Computed values

[HSE06+D3] RhLi₃H₄ (Cmcm, No. 63): calculated least direct gap = 1.08 eV, density = 3.19 g/cm³, energy above competing phases = 26 meV/atom
[HSE] SmScO3 (Pnma) (remark: 4f levels left out): calculated least direct gap = 6.23 eV, calculated band gap with spin-orbit coupling = 6.21 eV [measured: SmScO3 (Pnma): band gap = 5.55 eV (film, ellipsometry), optical gap = 5.55 eV (from extrapolating the direct absorption edge, at an unstated temperature, by spectroscopic ellipsometry, on a film)]
[r²SCANh] Sc₄Sr₃O₉ (R3, No. 146): calculated least direct gap = 4.92 eV, calculated band gap with spin-orbit coupling = 4.89 eV, density = 4.47 g/cm³, energy above competing phases = 42 meV/atom
[HSE] Te₂O₅ (P2₁, No. 4): calculated least direct gap = 3.50 eV
[HSE] HgCuAgSiTe₄ (I-4, No. 82): calculated least direct gap = 1.09 eV
[HSE] Hf₃Ca₂O₈ (C2/m, No. 12): calculated least direct gap = 5.96 eV
[HSE] ZnYCsTe₃ (Cmcm, No. 63): calculated least direct gap = 2.14 eV, calculated band gap with spin-orbit coupling = 1.87 eV
[HSE] MoBiAsO₆ (C2, No. 5): calculated least direct gap = 3.34 eV, density = 5.52 g/cm³, energy above competing phases = 24 meV/atom
[HSE] Mg₁₁Ba₆F₃₄ (P-1, No. 2): calculated least direct gap = 9.04 eV
[HSE] Rb₂BaPt₂C₈N₈ (P4/mmm, No. 123): calculated least direct gap = 2.80 eV
[HSE] HgCu₂SiTe₂Se₂ (Fmm2, No. 42): calculated least direct gap = 0.86 eV, calculated band gap with spin-orbit coupling = 0.59 eV
[HSE] Nb₂Ba₄O₉ (P321, No. 150): calculated least direct gap = 5.33 eV, calculated band gap with spin-orbit coupling = 5.25 eV, density = 5.66 g/cm³, energy above competing phases = -43 meV/atom
[HSE] Cd₂HgO₃ (C2/m, No. 12): calculated least direct gap = 1.56 eV
[HSE] CaCd2Te3 (Cc): calculated least direct gap = 2.30 eV
[HSE] Na₂GeS₃ (P-1, No. 2): calculated least direct gap = 3.49 eV
[HSEsol] Hg2Cd2ZnSe5 (I-4m2): calculated least direct gap = 0.70 eV, calculated band gap with spin-orbit coupling = 0.58 eV, density = 6.69 g/cm³, energy above competing phases = 11 meV/atom